DFT results

Crystal	Symmetry	System	Functional	Remark	Average volume per atom [Å³/atom]	expt.
Ti$_{2}$SiGe	Pmmm	biaxially strained by -3% in the (001) plane	PBE	-	15.1	-
MgZnO$_{2}$	P3m1	P3m1-type order, 50% pairs of dissimilar atoms	PBEsol	-	11.8	-
Sr$_{2}$NF	R$\bar{3}$m	-	PET-MAD-S 1.6 (machine-learned potential)	-	19.1	-
VW3Si8	Immm	-	PBE	-	13.5	-
HfS2	P42/nmc	-	PBE	-	20.4	-
Sr$_{2}$NiWO$_{6}$	P4/mcc	-	PBEsol	not the ground state	12.0	Sr2NiWO6 (I4/m): volume 12.22 Å³/atom (diffraction)
TiVC	P3m1	-	PET-OMat-S (machine-learned potential)	-	12.0	-
ZnBi$_{2}$O$_{6}$	P4$_{2}$/mnm	biaxially strained by +1% in the (001) plane	PBE	-	13.6	-
GaAlN$_{2}$	Cm	-	SevenNet-0+D3(BJ) (machine-learned potential)	-	11.0	-
Zr4SiGe3	Pmm2	-	PBE	-	21.4	-
YAlBN$_{3}$	P3m1	-	MACE-MPA-0 (machine-learned potential)	-	11.7	-
Al8Cu2PtRu	C2, No. 5	+1% biaxial strain in the (001) plane	SevenNet-l3i5 (machine-learned potential)	-	15.6	-
Ruddlesden-Popper Ba$_{2}$PbO$_{4}$	I4/mmm	-	PBEsol	-	17.6	volume 17.44 Å³/atom (diffraction)
Ca2SbTaO6	I4/m	at 2 GPa	PET-OMat-S (machine-learned potential)	-	13.7	-
TaNbO$_{5}$	C2/m	-3.6% uniaxial deformation along [010]	PBEsol	-	13.4	-
Mg$_{2}$Pb$_{3}$S$_{4}$Se	Imm2	biaxially strained by +1% in the (001) plane	PBEsol	-	23.5	-
As$_{2}$OSe$_{2}$	P4/nmm	-	LDA	-	18.0	-
TaNbC$_{2}$	C2/m	-0.8% uniaxial deformation along [001]	PET-OMat-S (machine-learned potential)	-	11.3	-
NaSrNbBiO$_{6}$	F$\bar{4}$3m	-	MACE-MPA-0 (machine-learned potential)	-	15.0	-
ThTe$_{2}$	Pnma	-	r2SCAN+SOC	-	32.0	-
RuZrS$_{4}$	Cmmm	P = 2.5 GPa	PBEsol	-	19.3	-
LuScTa$_{2}$O$_{8}$	P2	biaxially strained by -1.5% in the (001) plane	MACE-MPA-0+D3(BJ) (machine-learned potential)	-	11.9	-
In$_{2}$GaN$_{3}$	P3m1	biaxially strained by -4.5% in the (0001) plane	GFN1-xTB (tight binding)	-	14.8	-
TiInN$_{2}$	C2/m	-	PBE	-	11.5	-